DFT results

Crystal & Symmetry & Case & observed & Method & Remark & Result \\
\hline
ordered Ta0.5Nb0.5Ga3 & P4/mmm & Zn-on-Ga substitution (Zn_{Ga}) (next to 8 Ga and 4 Ta), 1 in 24 & - & r²SCAN & - & average DOS within approximately ±0.4 eV of the Fermi level 0.167 states/eV per atom \\
ZrSiC2 & R3m & - & - & PET-OMat-S (machine-learned potential) & - & volume 13.5 Å³/atom \\
rock-salt aluminum nitride & - & - & a = 4.045 Å (rock-salt (B1), X-ray powder diffraction) & r²SCAN & - & unit-cell parameter a 4.034 Å \\
NiPdGeSi & Pmn2_1 & (100)-oriented surface, 3.4 Å film & - & GGA-PBE & doubtful: it includes the strain energy of another functional's geometry & surface formation energy 1.24 J m⁻² \\
Sn2GeSeTe2 & P3m1 & - & - & PET-MAD-S 1.6 (machine-learned potential) & - & isotropic shear modulus μ (Hill approximation) 17.67 GPa; Hill Young's modulus EH 43.52 GPa; single-crystal elastic constant C11 66.11 GPa; single-crystal elastic constant C12 15.96 GPa; single-crystal elastic constant C13 19.95 GPa; single-crystal elastic constant C33 25.22 GPa \\
ordered Mg0.75Zn0.25S0.75Te0.25 & Amm2 & - & - & MACE-MPA-0 (machine-learned potential) & - & vt (polycrystal) 2.268 km s⁻¹; Debye temperature (elastic) 260.1 K \\
ordered Rb0.5K0.5Sn4P3O12 & R3 & - & - & LAK & - & theoretical energy gap 3.98 eV \\
Ni2CuZn & Fm-3m & neutral Ni-on-Cu antisite, 32-atom cell & - & GGA-PBEsol & - & average displacement of first-nearest-neighbor atoms away from the defect site -0.011 Å; maximum host-atom displacement 0.011 Å \\
Nb3CN2 & P-6m2 & W-on-Nb substitution (W_{Nb}) (next to 3 C and 3 N), 1 in 12 & - & PW91 & - & average DOS within approximately ±0.4 eV of the Fermi level 0.337 states/eV per atom \\
Cr & Im-3m & (001) surface, 5.6 Å film & bulk Cr (Im-3m): band gap = 0 eV (a metal, no gap) & r²SCAN & doubtful & theoretical energy gap 0.00 eV \\
ScAlO3 (scandium aluminate) & C2/m & - & - & MACE-MPA-0 (machine-learned potential) & - & ΔEf -3.43 eV per atom \\
Sc2Ge2S5 & P-3m1 & atomically thin sheet, 2 layers & - & rev-vdW-DF2 & - & cleaving energy 0.29 J m⁻² \\
ordered In0.75Ga0.25As0.5Sb0.5 & Fmm2 & - & - & GGA-PBE & - & volume 31.3 Å³/atom \\
GaF3 (gallium trifluoride) & R-3c & neutral interstitial Cu atom (Cu_{i}), 32-atom cell, Ga-rich & - & r²SCAN & doubtful: it includes the strain energy of another functional's geometry & ΔEf 3.55 eV \\
Cu2Ni2Ru & C2/m & - & - & GGA-PBEsol & - & volume 11.5 Å³/atom \\
Ag2Mg & Immm & (001)-oriented surface, 4.4 Å film & - & r²SCAN & - & average DOS within approximately ±0.2 eV of the Fermi level 0.338 states/eV per atom \\
beta-tin silicon & I4_1/amd & - & - & GFN1-xTB (tight binding) & doubtful: the k-mesh, or the interpolation on it, may be too coarse & average DOS within approximately ±0.4 eV of the Fermi level 0.540 states/eV per atom \\
InGaScSb3 & I4mm & Zr substituting for In, 1 in 5 & - & r²SCAN & - & average DOS within approximately ±0.4 eV of the Fermi level 0.346 states/eV per atom \\
TaTiCN & R3m & neutral N antisite on the C site (N_{C}), 28-atom cell & - & r²SCAN & - & average DOS within approximately ±0.4 eV of the Fermi level 0.331 states/eV per atom \\
thortveitite-type indium germanate & - & (110)-oriented surface, 15.7 Å film & bulk In2Ge2O7 (C2/m): band gap = 4.43 eV & HSE06@PBE & - & theoretical energy gap 3.44 eV \\
Ca2NiH4 & Cmmm & Pb substituting for Ca, 1 in 8 & - & RPBE & doubtful: it includes the strain energy of another functional's geometry & energy of substitution 1.28 eV \\
ordered Ge0.5Si0.5P & Cm & (010)-oriented surface, 6.9 Å film & - & GGA-PBEsol & - & surface formation energy 0.71 J m⁻² \\
rock-salt tin monoselenide & Fm-3m & (001)-oriented surface, 12.0 Å film & SnSe (orthorhombic (GeS-type, Pnma)): ionisation energy = 4.92 eV ((100) face, XPS secondary cut-off) & SCAN & - & IP 4.22 eV \\
Al4CuRu & I422 & neutral Al-site vacancy (V_{Al}), 24-atom cell, from the pure elements & - & GGA-PBEsol & - & ΔEf 1.75 eV \\